Within r²SCAN, Se4 Ti3 [C2/m] (at 6 GPa) is found to have a net magnetization of 0.05 μB/atom.

Within optPBE-vdW, FeCo4In5 [P4/mmm] (+1.6% uniaxial strain along [110]) is found to have a net magnetization of 0.33 μB/atom.

Co6 Rh1 Ru1 [Pmm2] (+2% biaxial strain in the (001) plane) was studied in MGGAC, where its net magnetization equals 1.51 μB/atom.

CrNi2Ga [P4/mmm] was studied in r²SCAN, where its net magnetization equals 1.07 μB/atom.

Within PBEsol, O8 Ti3 W1 [Immm] (-1.2% biaxial strain in the (001) plane) is found to have a net magnetization of 0.05 μB/atom.

Within r²SCAN, VAsSiO [Pmma] is found to have a net magnetization of 0.51 μB/atom.

Co3Ni [P63/mmc] was studied in PBEsol+SOC, where its net magnetization equals 1.36 μB/atom.

Within PBE, Ni7 Rb4 Sn2 [R-3m] is found to have a net magnetization of 0.00 μB/atom.

Rb2VBr5 [I4mm] (-2.4% uniaxial strain along [001], other dimensions held) was studied in PBEsol, where its net magnetization equals 0.25 μB/atom.

Within LDA+U, CaCr2S4 [P2/m] (spins up-up-down) is found to have a net magnetization of 0.29 μB/atom.

Within PBEsol, K1 Se2 Sm1 [R-3m] (+2% uniaxial strain along [11-20], other dimensions held) is found to have a net magnetization of 1.25 μB/atom.

Within optB88-vdW, karelianite (vanadium(III) oxide) (+1.12% shear strain between [0001] and [11-20]) is found to have a net magnetization of 0.77 μB/atom.

Within r²SCAN, PbSb2O6-type nickel antimonate (at 4.5 GPa) is found to have a net magnetization of 0.22 μB/atom.

Within r²SCAN, Fe3 Ni4 Pt1 [C2/m] (-4.5% biaxial strain in the (010) plane) is found to have a net magnetization of 1.49 μB/atom.

Ir5Co7 [P3m1] was studied in LDA (remark: not the ground state), where its net magnetization equals 0.85 μB/atom.

Cu2 Mn1 Pt2 [R-3m] (on the lattice of Pt2Cu2Al) was studied in WC, where its net magnetization equals 0.75 μB/atom.

Fe [Fm-3m] (+3.6% shear strain between [001] and [110]) was studied in LDA, where its net magnetization equals 0.00 μB/atom. Experimentally, unstrained Fe (Im-3m) has a saturation moment per atom of 2.21 μB (total moment, spin plus orbital).

RbCrS2O8 [P-3] (on the lattice of KCrS2O8) was studied in PBEsol, where its net magnetization equals 0.25 μB/atom. In experiments on unstrained RbCrS2O8 (P-3), the saturation moment per atom is 0.25 μB (powder, 1.8 K, magnetisation against field).

Within r2SCAN+SOC, Al2 Co1 Ir1 [P4/mmm] (on the lattice of IrCoGa2) is found to have a net magnetization of 0.11 μB/atom.

Within HSE06, Ce1 Li3 Sb2 [P-3m1] is found to have a net magnetization of 0.17 μB/atom.

Within LDA (VWN), Al3 Np1 [Pm-3m] (+4.5% uniaxial strain along [110]) (remark: not the ground state) is found to have a net magnetization of 0.96 μB/atom.

Within r2SCAN+rVV10, Cr1 S4 Se2 V2 [P3m1] is found to have a net magnetization of 0.43 μB/atom.

Bi1 Sb1 U1 [P4/nmm] was studied in HISS, where its net magnetization equals 0.00 μB/atom.

Within LDA, Fe2 Mo1 Pt1 [I-4m2] is found to have a net magnetization of 0.61 μB/atom.

Co5CuAl4 [P4/mmm] (at 10 GPa) was studied in LDA, where its net magnetization equals 0.00 μB/atom.

Within SOGGA, Co4 Mn3 Si1 [P4/mmm] is found to have a net magnetization of 1.62 μB/atom.

Cr3 Ir1 N1 [Pm-3m] was studied in PBEsol, where its net magnetization equals 0.00 μB/atom.

Within PBEsol, Cu2 Lu1 O4 [I4_1/a] (-1% uniaxial strain along [001]) is found to have a net magnetization of 0.12 μB/atom.

hcp Co [P63/mmc] (-2.4% uniaxial strain along [1-100], other dimensions held) was studied in PBEsol+SOC, where its net magnetization equals 1.54 μB/atom. When unstrained Co (P63/mmc) is measured, the saturation moment per atom is 1.7 μB (bulk).

vanadium diselenide (VSe2) [P-3m1] (spins alternating (0001) planes) was studied in rev-vdW-DF2 (remark: doubtful), where its net magnetization equals 0.00 μB/atom.

Pu1 Tl3 [Pm-3m] (+1.5% biaxial strain in the (111) plane) was studied in PBEsol, where its net magnetization equals 0.00 μB/atom.

ZnFe2O4 [Imma] was studied in HSE06, where its net magnetization equals 0.00 μB/atom.